crystal; symmetry; case; functional; remark; cell volume per atom [Å3/atom]; measured
TiNi2Al; Fm-3m; -; r²SCAN; -; 12.5; -
iron palladium; R-3m; -; GGA-PBEsol; -; 13.4; -
GaB5N3P3; P3m1; -; LDA; -; 9.5; -
vanadium diboride; P63/mmc; -; r2SCAN+rVV10; -; 8.2; VB2 (P6/mmm): volume 7.93 Å³/atom (295 K, diffraction)
rock-salt scandium monoarsenide; -; -; GGA-PBE; -; 20.6; volume 20.39 Å³/atom (diffraction)
SiGeC2; P-6m2; -; rev-vdW-DF2; -; 15.1; -
GeSiO4; C2; (001) in-plane biaxial strain of -1.6%; rigid-ion Morse (force field); -; 16.9; -
PtNi6; C2/m; no spin; GGA-PBEsol; -; 11.1; -
B3 hafnium(III) nitride; -; (001) in-plane biaxial strain of -2.4%; GGA-PBE; -; 14.3; unstrained HfN (Fm-3m): volume 11.53 Å³/atom (diffraction)
BaSrSnTiO6; Pmm2; -; LDA; -; 12.7; -
Co2MnGe; Fm-3m; -; PET-OMat-S (machine-learned potential); -; 11.8; -
AuAg2Bi2; Cmce; (100) in-plane biaxial strain of +2.4%; PET-OMAD-S (machine-learned potential); -; 22.8; -
RbMg4ScAs4; P2/m; (001) in-plane biaxial strain of +3%; GGA-PBEsol; -; 24.3; -
GaAl3O6; Cm; (001) in-plane biaxial strain of +1.5%; PET-MAD-S 1.6 (machine-learned potential); -; 9.9; -
hexagonal ferrous telluride; -; +0.5% strain applied along the [0001] axis; LDA; doubtful; 17.8; unstrained FeTe (P63/mmc): volume 17.67 Å³/atom (diffraction)
Cu5NiSn2; Pmm2; +2.4% strain applied along the [001] axis; GGA-PBEsol; -; 13.7; -
zinc-blende gallium mononitride; -; -; GGA-PBEsol; -; 11.4; GaN (P63mc): volume 11.52 Å³/atom (diffraction)
Li2SnMoO6; R3; -; GGA-PBEsol; -; 11.2; -
KFe2Hg9; P6/mmm; -; GGA-PBE; -; 25.7; -
BaFe2P2I2; Immm; AFM, alternating (100) planes; GGA-PBEsol; -; 27.3; -
tricesium bismuthide; Fm-3m; at 2 GPa; GGA-PBE; -; 45.6; -
Nb2CN; P3m1; -1.5% biaxial strain in the (0001) plane; PET-OMAD-S (machine-learned potential); doubtful: it relaxed to a cell whose proportions differ from the given one's by over 8%; 13.3; -
Al4Se3S; P3m1; -; PBEsol+D3; -; 23.5; -
GaBiO4; P3121; (0001) in-plane biaxial strain of +3%; SevenNet-l3i5+D3(BJ) (machine-learned potential); -; 15.8; -
AuCuSn2; Pnnm; +1% strain applied along the [010] axis; r²SCAN; -; 20.9; -
LaSbAl2O6; I-42m; -; SevenNet-l3i5 (machine-learned potential); -; 10.9; -
Sr2CaRu3O9; Cmmm; -; SevenNet-0 (machine-learned potential); -; 12.5; -
Ga2AlAs3; Imm2; (001) in-plane biaxial strain of -0.8%; GGA-PBEsol; -; 22.8; -
Pb2BiTaO6; P4/mmm; -; GGA-PBE; -; 15.9; -
MgZnO2; Pm; -; rigid-ion Morse (force field); -; 11.8; -
Ga2PAs; Cm; (010) in-plane biaxial strain of +3.6%; GGA-PBEsol; -; 22.8; -
CdHgH2F2; Cmmm; -; rev-vdW-DF2; -; 14.2; -